Computed values

We ran G0W0+BSE on Cs2KHS2O8 (space group C2/m, no. 12) (on the lattice of Cs2KHSe2O8) and found that its binding energy E_b of the lowest-energy direct exciton is 1.482 eV and its refractive index at 589 nm including excitonic effects is 1.517.
When lutetium bismuth oxide (LuBiO3) (space group R3c, no. 161) is calculated with HSE06+BSE (remark: doubtful), the binding energy E_b of the lowest-energy direct exciton is 0.501 eV, the optical gap (lowest bright exciton) is 4.168 eV and the refractive index at 589 nm including excitonic effects is 2.313.
When urea (CH4N2O) (space group P-421m, no. 113) (at 2 GPa) is calculated with G0W0+BSE, the binding energy E_b of the lowest-energy direct exciton is 2.302 eV, the optical gap (lowest bright exciton) is 7.197 eV and the refractive index at 589 nm including excitonic effects is 1.641. When CH4N2O (P-421m) at ambient pressure is measured, the refractive index is 1.484 (at 589 nm, in the basal plane, mineralogical optical data).
We ran HSE06+BSE on ZnAs2F12 (space group P-1, no. 2) (at 3 GPa) and found that its binding energy E_b of the lowest-energy direct exciton is 2.462 eV, its optical gap (lowest bright exciton) is 5.386 eV and its refractive index at 589 nm including excitonic effects is 1.575.